Al3Pt2 (space group P-3m1) by PBEsol => elastic constant C33 314.9 GPa, elastic constant C44 81.14 GPa, Hill-averaged Poisson ratio 0.292, speed of sound (longitudinal, polycrystalline) 5.274 km/s, transverse wave speed cT in a polycrystalline solid 2.860 km/s, Debye characteristic temperature from elastic data 378.0 K
zinc-blende BP (space group F-43m) by PBEsol => directionally averaged lattice thermal conductivity κL at 300 K 506.5 W/mK, lattice thermal conductivity (κxx + κyy + κzz)/3 at 300 K with one isotope per element 567.3 W/mK [observed: thermal conductivity = 350 W/(m K) (300 K)]
AlBN2 (space group P-4m2) by HSE06 => computed direct band gap 4.400 eV
STeZn2 (space group P3m1), +3% biaxial strain in the (0001) plane by SCAN => E_strain 17.22 meV per atom, average in-plane normal stress (+ tensile, − compressive) 3.686 GPa
NRuW (space group P4/nmm) by r²SCAN => volume 11.6 Å^3/atom
antifluorite potassium hexachloroplatinate(IV) by PBEsol => K0 16 GPa
fluorite-type Ga2Pt (space group Fm-3m), -1% biaxial strain in the (110) plane by PET-MAD-S 1.6 (machine-learned potential) => E_strain 0.664 meV per atom, average in-plane normal stress (+ tensile, − compressive) -0.728 GPa
MgAgAs-type LuNiSb by LAK => volume 21.0 Å^3/atom [observed: volume = 20.04 Å³/atom (diffraction)]